{"formula": "Cs2NaZnF6", "sg": "Fm-3m", "case": "-1% (111) biaxial strain", "xc": "r²SCAN+SOC", "volume per atom [Å³ per atom]": 16.3}
{"formula": "Pt3Au8", "sg": "C2/m", "xc": "SevenNet-0 (machine-learned potential)", "volume per atom [Å³ per atom]": 17.4}
{"formula": "Ca3LuNP2", "sg": "Immm", "xc": "MACE-MPA-0+D3(BJ) (machine-learned potential)", "volume per atom [Å³ per atom]": 21.0}
{"formula": "Ni8CuAu3", "sg": "P-6m2", "case": "under 1.5 GPa", "xc": "EAM (force field)", "volume per atom [Å³ per atom]": 12.7}
{"formula": "lithium selenide", "sg": "Pn-3m", "experiment": "Li2Se (Fm-3m): volume = 18.05 Å³/atom (diffraction)", "xc": "r2SCAN", "volume per atom [Å³ per atom]": 27.9}
{"formula": "In8P7As", "sg": "Fmm2", "xc": "PBEsol", "volume per atom [Å³ per atom]": 25.7}
{"formula": "FeRuPt4Ni4", "sg": "P4mm", "xc": "HSE06", "volume per atom [Å³ per atom]": 13.3}
{"formula": "Sr2Cu2Al", "sg": "R-3m", "case": "+1.2% (0001) biaxial strain", "xc": "PET-OMat-S (machine-learned potential)", "volume per atom [Å³ per atom]": 30.1}
{"formula": "Sc6MgZnO2", "sg": "Fm-3m", "xc": "r²SCAN+D3(BJ)", "volume per atom [Å³ per atom]": 16.9}
{"formula": "Ag2CdGeS4", "sg": "I-42m", "xc": "AM05", "volume per atom [Å³ per atom]": 22.6}
{"formula": "gold(III) chloride", "sg": "P21/c", "case": "+0.5% (001) biaxial strain", "experiment": "unstrained AuCl3 (P21/c): volume = 26.81 Å³/atom (diffraction)", "xc": "r²SCAN+D3(BJ)", "volume per atom [Å³ per atom]": 26.0}
{"formula": "La2Te2S", "sg": "R-3m", "xc": "MACE-MPA-0+D3(BJ) (machine-learned potential)", "volume per atom [Å³ per atom]": 34.6}
{"formula": "La2NiO4", "sg": "Cmce", "experiment": "volume = 13.46 Å³/atom (diffraction)", "xc": "PBEsol", "volume per atom [Å³ per atom]": 12.9}
{"formula": "CsRb3P2Br10", "sg": "Pmm2", "xc": "r2SCAN", "volume per atom [Å³ per atom]": 36.7}
{"formula": "zinc-blende indium antimonide", "case": "+0.8% (110) biaxial strain", "experiment": "unstrained InSb (F-43m): volume = 33.98 Å³/atom (diffraction)", "xc": "PET-MAD-S 1.6 (machine-learned potential)", "volume per atom [Å³ per atom]": 35.3}
{"formula": "Zr2RuPt3Si4", "sg": "P-4m2", "case": "at 15 GPa", "xc": "r2SCAN", "volume per atom [Å³ per atom]": 15.0}
{"formula": "Ba2CaO3", "sg": "P-3m1", "xc": "r2SCAN", "volume per atom [Å³ per atom]": 18.6}
{"formula": "AlCo2", "sg": "Fd-3m", "xc": "PET-OMat-S (machine-learned potential)", "volume per atom [Å³ per atom]": 12.2}
{"formula": "Ta4MoSe10", "sg": "R3m", "xc": "rVV10", "volume per atom [Å³ per atom]": 22.5}
{"formula": "ZrSnSe2S2", "sg": "P-4", "case": "+0.8% (110) biaxial strain", "xc": "PBEsol", "volume per atom [Å³ per atom]": 29.2}
{"formula": "TiNiCo2", "sg": "P4/mmm", "xc": "rMS-RPBEl", "volume per atom [Å³ per atom]": 11.6}
{"formula": "Hf2ZrSnS8", "sg": "P2", "xc": "rev-vdW-DF2", "volume per atom [Å³ per atom]": 22.5}
{"formula": "CdMnS2", "sg": "Cm", "case": "-1% (100) biaxial strain", "xc": "MACE-MPA-0 (machine-learned potential)", "volume per atom [Å³ per atom]": 24.0}
{"formula": "Li4CdN2", "sg": "C2/m", "case": "-1.2% (0001) biaxial strain", "xc": "PBEsol", "volume per atom [Å³ per atom]": 10.7}
{"formula": "CH7N7O4", "sg": "Pc", "case": "at 1.5 GPa", "experiment": "CH7N7O4 (Pc) at ambient pressure: volume = 9.59 Å³/atom (293 K, diffraction)", "xc": "r²SCAN+D3(BJ)-ATM", "volume per atom [Å³ per atom]": 8.4}
{"formula": "CrIr5", "sg": "P-62m", "xc": "r2SCAN", "volume per atom [Å³ per atom]": 13.8}
{"formula": "Sc2O3", "sg": "Pbca", "case": "+2.4% biaxial strain in the (100) plane", "experiment": "unstrained Sc2O3 (Ia-3): volume = 11.89 Å³/atom (296 K, diffraction)", "xc": "rigid-ion Morse (force field)", "volume per atom [Å³ per atom]": 11.9}
{"formula": "Hf5C4S", "sg": "R-3m", "xc": "HSE06", "volume per atom [Å³ per atom]": 13.5}
{"formula": "Zr3MoRu2Si3", "sg": "Amm2", "case": "-1% uniaxial deformation along [001]", "xc": "PBEsol", "volume per atom [Å³ per atom]": 15.7}
{"formula": "HfIrCu", "sg": "Cmcm", "xc": "r2SCAN", "volume per atom [Å³ per atom]": 16.1}
{"formula": "NaScTe2", "sg": "R-3m", "xc": "GAM", "volume per atom [Å³ per atom]": 31.0}
{"formula": "MgV2ZrO6", "sg": "R3", "case": "collinear AFM, moments changing sign from one (10-10) plane to the next", "xc": "PBEsol", "volume per atom [Å³ per atom]": 10.5}